First-principles data

ScAgSe2 [P-3m1, no. 164], biaxially strained by +1.5% in the (10-10) plane / AM05 / calculated minimum direct band gap: 1.116 eV
Ag2AuGaF6 [C2/m, no. 12] / PET-MAD-S 1.6 (machine-learned potential) / min. optical phonon freq. at Γ (imag. as negative): 46.91 1/cm
TiZrCr [Imma, no. 74] / HSEsol / calculated VBM–CBM gap: 0.00 eV
Cu2InGa4 [C2/m], +1.5% biaxial strain in the (100) plane / SOGGA / cell volume per atom: 16.8 Å³/atom
CoNi7Si2 [I4/mmm, no. 139] / LDA (remark: not the ground state) / calculated VBM–CBM gap: 0.00 eV
HfS2Br2 [C2/m, no. 12] / MGGAC / calculated minimum direct band gap: 2.178 eV
BaReF6 [R-3, no. 148] / HLE17 / max. atomic spin moment ms: 2.487 Bohr magnetons
HfZr2Pt2NiAl3 [Ima2, no. 46] / SevenNet-l3i5 (machine-learned potential) (remark: doubtful: the cells may differ in a second way, such as a distortion that only some of them made, so their differences needn't come from the stated change) / energy relative to the Amm2 ordering: -5.914 meV/atom
NaCl-type NpS / PBEsol / DOS within ~0.2 eV of EF: 3.019 states/eV per atom / mean Fermi speed: 1.137 10⁵ m/s / degree of spin polarisation around EF: 78.78 % / max. atomic spin moment ms: 3.268 Bohr magnetons; vs observed: ordered moment = 0.7 μB (for Np)
NiWAs2 [P63/mmc, no. 194], in the unit cell of NiWP2 / PET-OMat-S (machine-learned potential) / elastic modulus C44: 175.4 GPa / isotropic Poisson ratio (VRH): 0.348 / polycrystalline longitudinal sound velocity: 6.003 km/s / isotropic aggregate VS: 2.895 km/s / elastic Debye temperature θD: 405.4 K
Mo4SSe3Te4 [Cm, no. 8] / r2SCAN+rVV10 / unit cell dimension a: 28.06 Å / lattice parameter b: 3.408 Å / cell length c: 5.896 Å / mass per unit volume: 7.005 g/cc / nearest-neighbor distance averaged over all atoms: 2.565 Å / β (conventional cell): 102.1 °
CaCu4In2Sn [R-3m, no. 166] / PET-OMat-S (machine-learned potential) (remark: without LO-TO splitting) / highest Γ-point phonon frequency: 206 1/cm
Mo3As [Pm-3n, no. 223] / r2SCAN / cell volume per atom: 15.1 Å³/atom
C4H5N3O2 [P1, no. 1], pressurized to 1.5 GPa / rVV10 (remark: doubtful: it relaxed to a cell whose proportions differ from the given one's by over 8%) / cell volume per atom: 8.6 Å³/atom; vs observed: C4H5N3O2 (P1) at ambient pressure: volume = 9.69 Å³/atom (105 K, diffraction)
CsRb4CuSb2 [R-3m] / HSE06 / unit cell dimension a: 6.259 Å / cell length c: 29.32 Å / mass per unit volume: 3.915 g/cc / nearest-neighbor distance averaged over all atoms: 3.289 Å / smallest first-neighbour distance of copper: 2.510 Å / maximum distance from Cu to its first-shell neighbors: 2.510 Å
Rb3AlF6 [I4/m] / M06-SX (remark: doubtful) / hole effective mass (harmonic mean over directions): 7.908 m0